Computed values

Compound & Symmetry & System & Method & Remark & Result & experimental value \\
\hline
wurtzite ZnO & #186 & (10$\bar{1}$0) face, 8.5 Å thin film & HSE06@PBE & - & IP 7.36 eV & ionisation energy 7.82 eV ((10-10) face) \\
NbMoCr2Al2C2 & P3m1 & neutral C vacancy (next to 3 Cr and 3 Mo), 32-atom cell & LDA & doubtful: the average over energy may be far from the value at the Fermi level itself, and can even change the other way & density of states within about 0.4 eV of the Fermi energy 0.612 states/eV per atom & - \\
indium gallium aluminum arsenide (InGa$_2$AlAs$_4$) & #160 & - & PBE+D3(BJ) & - & calculated energy of the lowest unoccupied state relative to the highest occupied state 0.032 eV & - \\
NaAg2Cu3Cl6 & P31m & - & GFN1-xTB (tight binding) & - & Voigt–Reuss–Hill shear modulus 5.54 GPa; E$_{VRH}$ 15.90 GPa; maximum phonon frequency at Γ (simulation cell) 257.8 cm-1 & - \\
Na$_3$Cr$_3$GeO$_8$ & #10 & neutral H interstitial (H$_{i}$), vs. pure elements, 30 atoms/cell & PBEsol & - & formation energy E$_f$ 1.44 eV & - \\
TaMoSe2Te2 & P-6m2 & neutral Te interstitial, 24-atom cell & vdW-DF-C09 & doubtful: the cells may differ in a second way, such as a distortion that only some of them made, so their differences needn't come from the stated change & density of states within about 0.4 eV of the Fermi energy 0.384 states/eV per atom & - \\
InAlAsSb & #160 & (11$\bar{2}$0) face, 6.5 Å thin film & PET-MAD-S 1.6 (machine-learned potential) & - & surface formation energy 0.54 J m⁻² & - \\
CrPSe$_4$ & #12 & - & rev-vdW-DF2 & - & unit-cell parameter a 11.63 Å; lattice constant b 7.549 Å; c 6.331 Å; density ρ 4.767 g/cm^3; average nearest-neighbor distance 2.292 Å; lattice angle β of the conventional cell 91.42 ° & - \\
Ta-W compound TaW & #67 & (010) face, 11.5 Å thin film & LDA & doubtful: it includes the strain energy of another functional's geometry & surface formation energy 3.13 J m⁻² & - \\
Bi4S3Te3 & Cm & - & PBE+D3(BJ) & - & unit-cell parameter a 19.36 Å; lattice constant b 4.190 Å; c 7.239 Å; density ρ 7.496 g/cm^3; average nearest-neighbor distance 2.923 Å; lattice angle β of the conventional cell 97.29 ° & - \\
indium gallium zinc oxide (InGaZnO$_4$) & #160 & F-on-O substitution (F$_{O}$) (next to 1 Ga and 3 Zn), substitution level 1/16 & PBE & - & calculated widest band gap in the vicinity of the Fermi level 1.032 eV; calculated energy of the lowest unoccupied state relative to the highest occupied state 0.000 eV & undoped InGaZnO4 (phase not stated): band gap 3.4 eV \\
BiSbS$_3$ & #8 & freestanding sheet, 2 layers thick & HSE06@PBE & - & calculated lowest direct bandgap 1.431 eV & - \\
S & #123 & - & PBEsol & - & density of states within about 0.4 eV of the Fermi energy 0.493 states/eV per atom & - \\
2H delafossite CuGaO$_2$ & - & (10$\bar{1}$0) face, 12.7 Å thin film & B3LYP+D4 & - & calculated lowest direct bandgap 3.165 eV & CuGaO2 (Pna21): optical gap 1.47 eV (at an unstated temperature, by diffuse reflectance, on a powder) \\
211 MAX phase V$_2$AlC & - & neutral Al monovacancy (v$_{Al}$), 32-atom host supercell & r²SCAN & - & density of states within about 0.4 eV of the Fermi energy 0.602 states/eV per atom & - \\
Ag-Cu compound AgCu & #156 & - & EAM (force field) & - & atomic volume 14.6 Å³/atom & - \\
WReO6 & Fm-3m & V substituting for W, 1 in 4 & r²SCAN & doubtful & substitution energy E$_{sub}$ 0.88 eV & - \\
In$_3$PAs$_2$ & #44 & - & PBEsol & - & unit-cell parameter a 4.258 Å; lattice constant b 12.78 Å; c 6.015 Å; density ρ 5.331 g/cm^3; average nearest-neighbor distance 2.579 Å; closest atom–atom distance 2.550 Å & - \\
gadolinium cobalt boride (GdCo$_3$B$_2$) & #191 & C-on-B substitution (C$_{B}$), C doping level: 8.33% & LDA & - & density of states within about 0.4 eV of the Fermi energy 0.521 states/eV per atom; spin polarization around the Fermi energy 3.69 %; total magnetic moment per cell 41.65 μ_B; maximum local spin moment 6.875 μ_B & - \\
potassium silver bromide (KAgBr$_2$) & #164 & (10$\bar{1}$0) face, 14.7 Å thin film & r²SCAN & - & surface formation energy 0.17 J m⁻² & - \\
bismuth iron sulfide (Bi$_3$Fe$_3$S$_8$) & #166 & - & PBE & - & density of states within about 0.4 eV of the Fermi energy 0.702 states/eV per atom; spin polarization around the Fermi energy -56.79 %; maximum local spin moment 3.536 μ_B & - \\
platinum titanium silicide (Pt$_6$TiSi$_2$) & #143 & As-on-Si substitution (As$_{Si}$) (site 1 of 2), substitution level 1/6 & PBEsol & - & density of states within about 0.4 eV of the Fermi energy 0.282 states/eV per atom & - \\
WMoGeSi$_3$ & #99 & neutral Ge-on-Mo antisite defect (Ge$_{Mo}$), 24-atom host supercell & PBE & - & density of states within about 0.4 eV of the Fermi energy 0.301 states/eV per atom & - \\
VSe2 & P-3m1 & sheet, 2 layers & r²SCAN & not the ground state; doubtful & electron work function 5.06 eV & VSe2 (P-3m1): work function 5 eV (film, 1 layer, 300 K, synchrotron photoemission) \\
niobium sulfide (NbS$_2$) & #194 & freestanding sheet, 1L & PBE & - & calculated band gap 0.00 eV & bulk NbS2 (P63/mmc): band gap 0 eV (a metal, no gap) \\
WC & P63mc & (10-10) surface, 10.8 Å film & r²SCAN & - & electron work function 4.33 eV & WC (P-6m2): work function 3.6 eV (298 K) \\
cadmium zinc selenide (CdZnSe$_2$) & #160 & (11$\bar{2}$0) face, 8.1 Å thin film & LDA & - & average nearest-neighbor distance 2.427 Å; film thickness measured between the outermost atomic centers 6.882 Å; closest atom–atom distance 2.360 Å & - \\
TiSiGe & #22 & - & PBEsol & - & unit-cell parameter a 4.877 Å; lattice constant b 8.350 Å; c 8.620 Å; density ρ 5.623 g/cm^3; average nearest-neighbor distance 2.571 Å; closest atom–atom distance 2.570 Å & - \\
Zr$_2$Ti$_2$CN$_3$ & #160 & neutral Zr-on-Ti antisite defect (Zr$_{Ti}$) (next to 3 C and 3 N), 32-atom host supercell & r²SCAN & - & density of states within about 0.4 eV of the Fermi energy 0.326 states/eV per atom & - \\
Al3InO6 & R3 & - & LDA & - & E$_{form}$ -3.05 eV/atom & - \\
cesium silver gallium chloride (Cs$_2$AgGaCl$_6$) & #164 & - & LDA & - & atomic volume 26.3 Å³/atom & - \\
strontium gallium vanadium oxide (Sr$_2$GaVO$_6$) & #225 & neutral Ga-on-vanadium antisite defect (Ga$_{V}$), 40-atom host supercell & PBE & - & average outward relaxation of the first-neighbor shell around the defect 0.085 Å; largest atomic shift in the host crystal 0.085 Å & - \\